Computed values

compound	space group	system	lab value	theory	result
PbSnSe2	R-3m	-	-	DFT (LDA)	mass density 7.594 g/cc; average nearest-neighbor distance ⟨dNN⟩ 2.964 Å; length of lattice vector a 4.212 Å; unit-cell edge length c 20.66 Å; mean distance between the selenium site and the 6 closest atoms 2.980 Å
beta′-ZnAg	Pm-3m	-	a = 3.156 Å (CsCl type)	DFT-PBE	mass density 8.905 g/cc; average nearest-neighbor distance ⟨dNN⟩ 2.758 Å; length of lattice vector a 3.185 Å; mean distance between the silver site and the 8 closest atoms 2.758 Å
LaAuIn	P-62m	-	a = 7.727, c = 4.315 Å (Fe2P type, X-ray powder diffraction)	DFT-PBE	mass density 9.633 g/cc; average nearest-neighbor distance ⟨dNN⟩ 3.038 Å; length of lattice vector a 7.903 Å; unit-cell edge length c 4.309 Å; mean distance between the gold site and the 9 closest atoms 3.111 Å
chalcopyrite CuGaTe2	-	-	density 5.99 g/cm³ (chalcopyrite), a = 6.013, c = 11.92 Å (chalcopyrite)	DFT-PBE	mass density 5.715 g/cc; average nearest-neighbor distance ⟨dNN⟩ 2.615 Å; length of lattice vector a 6.093 Å; unit-cell edge length c 12.16 Å; mean distance between the tellurium site and the 4 closest atoms 2.637 Å
CaPbTi2O6	I4mm	-	-	DFT-PBE	mass density 5.434 g/cc; average nearest-neighbor distance ⟨dNN⟩ 1.979 Å; length of lattice vector a 5.382 Å; unit-cell edge length c 9.262 Å; mean distance between the calcium site and the 4 closest atoms 2.362 Å
In3Si6N11	P4bm	-	-	DFT-PBEsol	mass density 4.779 g/cc; average nearest-neighbor distance ⟨dNN⟩ 1.800 Å; length of lattice vector a 9.749 Å; unit-cell edge length c 4.877 Å; average distance from the In site to its first coordination shell 2.375 Å
In2O	Pn-3m	-	In2O (phase not stated): density 6.99 g/cm³	DFT-PBE	mass density 6.001 g/cc; average nearest-neighbor distance ⟨dNN⟩ 2.226 Å; length of lattice vector a 5.142 Å; mean distance between the indium site and the 2 closest atoms 2.226 Å
CsGaOTe	Pmm2	-	-	DFT-PBEsol	mass density 4.993 g/cc; average nearest-neighbor distance ⟨dNN⟩ 2.373 Å; length of lattice vector a 3.302 Å; lattice parameter b 4.996 Å; unit-cell edge length c 6.981 Å; mean distance between the tellurium site and the 2 closest atoms 2.751 Å
Au2ZnSnSe4	Aem2	-	-	DFT-PBEsol	mass density 7.236 g/cc; average nearest-neighbor distance ⟨dNN⟩ 2.478 Å; length of lattice vector a 8.267 Å; lattice parameter b 8.473 Å; unit-cell edge length c 11.71 Å
Zn3CSe	R32	-	-	rev-vdW-DF2	mass density 5.673 g/cc; average nearest-neighbor distance ⟨dNN⟩ 2.161 Å; length of lattice vector a 6.114 Å; unit-cell edge length c 15.57 Å; mean distance between the selenium site and the 3 closest atoms 2.433 Å
B2AlP3	Imm2	-	-	DFT-PBEsol	mass density 2.767 g/cc; average nearest-neighbor distance ⟨dNN⟩ 2.033 Å; length of lattice vector a 3.368 Å; lattice parameter b 10.25 Å; unit-cell edge length c 4.919 Å; average distance from the P site to its first coordination shell 2.000 Å
ScTaMo4	F-43m	-	-	DFT-PBE	mass density 9.608 g/cc; average nearest-neighbor distance ⟨dNN⟩ 2.803 Å; length of lattice vector a 7.498 Å; mean distance between the molybdenum site and the 6 closest atoms 2.651 Å
CaI2	P6_3mc	-	CaI2 (P-3m1): density 4 g/cm³ (298 K)	PBE+D3(BJ)	mass density 4.119 g/cc; average nearest-neighbor distance ⟨dNN⟩ 3.122 Å; length of lattice vector a 4.439 Å; unit-cell edge length c 13.88 Å; mean distance between the calcium site and the 6 closest atoms 3.122 Å
wurtzite GaN	P63mc	-	density 6.15 g/cm³ (298 K), a = 3.189, c = 5.184 Å (α)	DFT-r2SCAN	mass density 6.079 g/cc; average nearest-neighbor distance ⟨dNN⟩ 1.949 Å; length of lattice vector a 3.189 Å; unit-cell edge length c 5.194 Å; mean distance between the gallium site and the 4 closest atoms 1.951 Å
Cu	Fm-3m	-	density 8.93 g/cm³ (wire), a = 3.615 Å (face-centered cubic, 300 K)	DFT-PBE	mass density 8.810 g/cc; average nearest-neighbor distance ⟨dNN⟩ 2.568 Å; length of lattice vector a 3.632 Å; mean distance between the copper site and the 12 closest atoms 2.568 Å
Zn4SSe2Te	C2/m	-	-	DFT-PBEsol	mass density 6.371 g/cc; average nearest-neighbor distance ⟨dNN⟩ 2.554 Å; length of lattice vector a 12.57 Å; lattice parameter b 3.709 Å; unit-cell edge length c 6.591 Å; β (conventional cell) 100.7 degrees
L12 ScAl3	Pm-3m	biaxially strained by -0.75% in the (001) plane	unstrained ScAl3 (Pm-3m): density 3.032 g/cm³ (X-ray density)	DFT-PBE	mass density 3.055 g/cc; average nearest-neighbor distance ⟨dNN⟩ 2.882 Å; shortest bond length from Sc to its first coordination sphere 2.882 Å; maximum first-shell bond length around scandium 2.898 Å; (001) out-of-plane strain 0.356 %
ReSSe	R3m	-	-	PBE+D3(BJ)	mass density 9.191 g/cc; average nearest-neighbor distance ⟨dNN⟩ 2.437 Å; length of lattice vector a 3.136 Å; unit-cell edge length c 18.92 Å; mean distance between the rhenium site and the 6 closest atoms 2.473 Å
InB5As6	Amm2	-	-	rev-vdW-DF2	mass density 4.313 g/cc; average nearest-neighbor distance ⟨dNN⟩ 2.008 Å; lattice parameter b 3.489 Å; unit-cell edge length c 18.89 Å; mean distance between the indium site and the 3 closest atoms 2.383 Å
TaNb5N6	Cm	-	-	DFT-r2SCAN	mass density 9.295 g/cc; average nearest-neighbor distance ⟨dNN⟩ 2.215 Å; length of lattice vector a 10.70 Å; lattice parameter b 2.904 Å; unit-cell edge length c 8.715 Å; β (conventional cell) 105.8 degrees
LiLaSn2O6	Fm-3m	-	-	DFT-PBE	mass density 5.936 g/cc; average nearest-neighbor distance ⟨dNN⟩ 2.199 Å; length of lattice vector a 8.124 Å; mean distance between the lithium site and the 12 closest atoms 2.872 Å
Na3ZnCl5	I4/mcm	-	-	DFT-PBEsol	mass density 2.558 g/cc; average nearest-neighbor distance ⟨dNN⟩ 2.532 Å; length of lattice vector a 7.631 Å; unit-cell edge length c 13.90 Å; average distance from the Na site to its first coordination shell 3.109 Å
Al2AsBi	P3m1	-	-	DFT-PBE	mass density 4.995 g/cc; average nearest-neighbor distance ⟨dNN⟩ 2.569 Å; length of lattice vector a 4.282 Å; unit-cell edge length c 7.076 Å; mean distance between the bismuth site and the 4 closest atoms 2.715 Å
PdNi3GeSi3	Pm	-	-	DFT-PBE	mass density 6.837 g/cc; average nearest-neighbor distance ⟨dNN⟩ 2.340 Å; length of lattice vector a 5.378 Å; lattice parameter b 3.399 Å; unit-cell edge length c 5.839 Å; β (conventional cell) 90.06 degrees